Simulation summary

- rock-salt ZnO (space group Fm-3m, cubic), (111) in-plane biaxial strain of -1%: DFT (PBE) lowest optical phonon at the zone centre (negative if imaginary) 219.7 cm⁻¹, mean electronic relative permittivity 5.479; vs lab value: unstrained ZnO (P63mc): electronic permittivity = 3.72
- InBiO2 (space group P4mm): PBE+D3(BJ) (remark: doubtful) mean distance from the In site to its 4 nearest neighbours 2.304 Å
- AlNbO4 (space group P2_1/c, monoclinic), at 3 gigapascals: HSE06@PBE theoretical smallest direct gap 4.260 eV
- InAlPAs (space group Pmm2, orthorhombic): GW (G0W0 from PBEsol) theoretical smallest direct gap 1.773 eV
- Cr2AlBi (space group P2_1, monoclinic), (001) in-plane biaxial strain of +3%: DFT (LDA) density of states within about 0.2 eV of the Fermi level 1.062 states/eV per atom, spin polarisation near the Fermi level 36.66 %, largest spin moment on one atom 1.153 μB, energy relative to the unstrained cell 14.11 meV/atom, mean in-plane stress, positive in tension 4.588 GPa
- Fe6Co6PtNi (space group P4mm, tetragonal), (100) in-plane biaxial strain of +1%: DFT (PBE) density of states within about 0.4 eV of the Fermi level 0.857 states/eV per atom, spin polarisation near the Fermi level -60.00 %, largest spin moment on one atom 2.808 μB, energy relative to the unstrained cell 1.462 meV/atom, mean in-plane stress, positive in tension 1.970 GPa
- cubic SrHfO3 (space group Pm-3m, cubic): rSCAN volume 13.8 Å³ per atom
- SrTiO3 (space group P4mm): DFT (PBE) lowest optical phonon at the zone centre (negative if imaginary) -68.95 cm⁻¹, mean electronic relative permittivity 6.000, long-wavelength refractive index (mean over directions) 2.450; vs lab value: SrTiO3 (Pm-3m): electronic permittivity = 6.2 (square of refractive index), refractive index = 2.4028 (at 600 nm)
- SnSi3O8 (space group C2, monoclinic): DFT (PBE) shortest distance from Si to its first shell of neighbours 1.623 Å, longest distance from Si to its first shell of neighbours 1.641 Å
- 1T-HfS2 (space group P-3m1, trigonal), (0001) in-plane biaxial strain of -3%: DFT (r2SCAN) hole mass (harmonic mean over directions) 0.343 m_e
- Cs4MnAs2Cl12 (space group R-3m, rhombohedral): DFT (PBE) largest spin moment on one atom 4.220 μB, hole mass (harmonic mean over directions) 1.361 m_e
- PtMnSTe (space group R3m, rhombohedral): vdW-DF-cx magnetic moment 0.80 μB per atom
- InSbCl3I3 (space group P3, trigonal): MACE-MPA-0+D3(BJ) (machine-learned potential) (remark: without LO-TO splitting) highest zone-center phonon 245 cm⁻¹
- TiSO5 (space group Pnma, orthorhombic), (001) in-plane biaxial strain of -0.8%: PET-OMAD-S (machine-learned potential) volume 13.6 Å³ per atom; vs lab value: unstrained TiSO5 (Pnma): volume = 12.95 Å³/atom (298 K, diffraction)
- Si8CGe7 (space group C2), -0.75% biaxial strain in the (001) plane: DFT (r2SCAN) volume 19.3 Å³ per atom
- TiSiC2 (space group P3m1, trigonal): PET-OMAD-S (machine-learned potential) shear modulus (Hill average) 79.88 GPa, Young's modulus (Hill average) 208.9 GPa, elastic constant C11 324.1 GPa, elastic constant C12 108.0 GPa, elastic constant C13 111.9 GPa, elastic constant C33 317.6 GPa
- Ca2H2ClBr (space group P4mm, tetragonal): PBE+D3(BJ) lattice constant a 3.807 Å, lattice constant c 7.259 Å, density 3.118 g/cm³, mean distance to the nearest neighbour 2.504 Å, shortest distance from H to its first shell of neighbours 2.272 Å, longest distance from H to its first shell of neighbours 2.325 Å
- Cu6Hg3As4S12 (space group R3, rhombohedral), uniaxial strain ∥ [0001]: +1.5%: r2SCAN0 theoretical smallest direct gap 2.137 eV
- SiO2 (space group P6_222, hexagonal), (0001) in-plane biaxial strain of +2.4%: DFT (PBEsol) theoretical smallest direct gap 5.862 eV; vs lab value: unstrained SiO2 (P42/mnm): optical gap = 8.75 eV (single crystal, 290 K, optical absorption threshold)
- Cs5RbBr6 (space group P-3m1, trigonal), keeping the Cs5RbCl6 lattice: HSE06@PBE theoretical band gap 5.87 eV
- HfAuGa (space group P-6m2, hexagonal), (0001) in-plane biaxial strain of +1.5%: DFT (PBE) strain normal to the (0001) plane -1.339 %
- paraelectric hexagonal YGaO3: MACE-MPA-0 (machine-learned potential) volume 12.8 Å³ per atom
- Cr2HfZrN4 (space group Cmmm), -4.5% biaxial strain in the (001) plane: SCAN magnetic moment 0.66 μB per atom
- InGaAl2P4 (space group Pm), +4.5% shear strain between [001] and [100]: DFT (PBE) energy relative to the unstrained cell 4.936 meV/atom, shear stress 1.587 GPa
- AlGa3O6 (space group R3, rhombohedral), (0001) in-plane biaxial strain of +2%: DFT (r2SCAN) theoretical smallest direct gap 3.470 eV; vs lab value: Al0.5Ga1.5O3 (alloy, monoclinic beta, C2/m): band gap = 5.15 eV (film, XPS energy loss onset)
- Y3AlO6 (space group Cm, monoclinic): DFT (PBE) theoretical band gap 3.35 eV
- HfTiNbN3 (space group P-3m1, trigonal): optB88-vdW density of states within about 0.4 eV of the Fermi level 0.405 states/eV per atom
- TiTaGe2Si2 (space group F222, orthorhombic): r2SCAN+rVV10 (remark: doubtful: it includes the strain energy of another functional's geometry) formation energy -0.39 eV per atom
- Fe3Co2Ni (space group P-3m1, trigonal): SevenNet-0 (machine-learned potential) (remark: without LO-TO splitting) highest zone-center phonon 247 cm⁻¹
- Zn2SnGeO6 (space group R3, rhombohedral): rigid-ion Morse (force field) elastic constant C44 105.8 GPa
- InGa4As5 (space group R3m): DFT (PBE) volume 24.9 Å³ per atom
- HfGe5N8 (space group I-4, tetragonal): PET-MAD-S 1.6 (machine-learned potential) elastic constant C44 111.5 GPa, Poisson's ratio (Hill average) 0.334